We ran PBE0@PBE on Mo4S5SeTe2 in Cm (+1.5% biaxial strain in the (100) plane, other dimensions held) and found that its calculated smallest direct gap is 1.710 eV.
We ran PBE on h-MgO in P63/mmc (started as P63/mmc) and found that its calculated smallest direct gap is 3.588 eV. In experiments on MgO (rock-salt, Fm-3m), the band gap is 7.8 eV (approximate).
We ran PBEsol on AlRhCo2 in Pmmm and found that its energy of formation is -0.2 eV per atom.
When ScAlP2 in P3m1 is calculated with LDA, the mean electron mass is 0.84 electron masses.
We ran PBE on WN in P63/mmc and found that its volume is 10 Å³ per atom. When WN (P-6m2) is measured, the volume is 10.23 Å³/atom (diffraction).
We ran PBE on FeCoNi2 in F-43m (at 9 GPa) and found that its density of states within about 0.2 eV of the Fermi level is 1.084 states/eV per atom, its mean Fermi velocity is 2.230 10⁵ m/s, its spin polarisation near the Fermi level is -68.07 % and its largest spin moment on one atom is 2.644 μB.
We ran r2SCAN on Ga in Fm-3m and found that its volume is 18 Å³ per atom. As measured, Ga (Cmcm) has a volume of 18.63 Å³/atom (220 K, diffraction).
When FeAsS in P21/c (-3% biaxial strain in the (100) plane) is calculated with LDA (remark: doubtful), the hole mass (harmonic mean over directions) is 0.867 m_e, the energy relative to the unstrained cell is 38.29 meV/atom and the mean in-plane stress, positive in tension is -15.70 GPa.
We ran revPBE on zinc blende CuCl in F-43m ((110) in-plane biaxial strain of +1.5%) and found that its calculated band gap is 0.6 eV. Experimentally, unstrained CuCl (F-43m) has a band gap of 3.31 eV.
When GeSi9 in I-4 ((001) biaxial strain, ε_∥ = -2.4%, ε_⊥ = 0) is calculated with PBEsol, the energy relative to the unstrained cell is 16.43 meV/atom and the mean in-plane stress, positive in tension is -5.701 GPa.
When CdPbO2 in P4mm is calculated with PBE, the calculated band gap is 1.5 eV.
We ran RPBE+SOC on ScSnSe2I in I-4m2 and found that its energy of formation is -0.8 eV per atom.
When In2PAs in P-4m2 (at 2 GPa) is calculated with PBEsol (remark: without LO-TO splitting), the top optical phonon is 312 cm⁻¹.
We ran MACE-MPA-0 (machine-learned potential) on B2 NbRu and found that its volume is 16 Å³ per atom. As measured, NbRu (Pm-3m) has a volume of 16.14 Å³/atom (diffraction).
We ran LDA on AuCu3Sn4 in P2/m (+3% strain applied along the [100] axis) (remark: doubtful: the k-mesh, or the interpolation on it, may be too coarse) and found that its density of states within about 0.2 eV of the Fermi level is 0.334 states/eV per atom.
We ran PET-OMat-S (machine-learned potential) on GaB3SbAs3 in R3m and found that its energy of formation is 0.2 eV per atom.
When SiGe in P3m1 is calculated with GFN1-xTB (tight binding), the shear modulus (Hill average) is 38.50 GPa, the Young's modulus (Hill average) is 98.95 GPa, the elastic constant C11 is 134.1 GPa, the elastic constant C12 is 54.39 GPa and the elastic constant C13 is 41.72 GPa.
When B6N5P in Cm is calculated with AM05 (remark: doubtful: it includes the strain energy of another functional's geometry), the energy of formation is -1.0 eV per atom.
We ran LDA on PbFCl in F-43m (on the lattice of BaFCl) and found that its mean distance to the nearest neighbour is 2.918 Å and its mean distance from the Pb site to its 8 nearest neighbours is 2.918 Å.
We ran LDA on W4SeTe7 in Pm (remark: doubtful) and found that its mean electron mass is 0.47 electron masses.
We ran r2SCAN on an atomically thin sheet of W2Se3S (in-plane ε_xx = ε_yy = +1.2%) (remark: doubtful) and found that its electron affinity is 3.8 eV.
We ran PBEsol on LaYSc2O6 in P-3m1 (+1.8% shear strain between [11-20] and [0001]) and found that its mean distance to the nearest neighbour is 2.101 Å, its shortest distance from O to its first shell of neighbours is 2.012 Å and its longest distance from O to its first shell of neighbours is 2.104 Å.
When YGa2N3 in C2/c is calculated with HSEsol, the calculated smallest direct gap is 2.748 eV.
We ran LDA on ZnSnN2 in R-3m and found that its energy of formation is 0.0 eV per atom.